{"formula": "CuHfF₂", "sg": "I-4", "xc": "DFT (r2SCAN)", "remark": "the magnetic order is undecided", "net moment [μB/atom]": 0.01}
{"formula": "SrScIO₆", "sg": "P312", "xc": "DFT (r2SCAN)", "density [g/cm³]": 4.53, "energy above competing phases [meV/atom]": -42, "cohesive energy [eV/atom]": 4.77}
{"formula": "Ge₅Te₃", "sg": "P-3m1", "xc": "r2SCAN+rVV10", "net moment [μB/atom]": 0.00}
{"formula": "KFeSe2", "sg": "Cmc21", "xc": "DFT (r2SCAN)", "largest atomic moment [μB]": 3.51, "magnetisation [T]": 0.00, "lead of parallel spins over the best other order [meV per magnetic atom]": -397, "expt.": "KFeSe2 (C2/c): ordered moment 3 μB (for Fe, give or take 0.2)"}